C3H9AlCl2OSi (P21/c): calculated and measured properties

Volume. Calculations give 12.66 Å³/atom with r2SCAN+rVV10. Measurements give 13.44 Å³/atom (176 K, diffraction).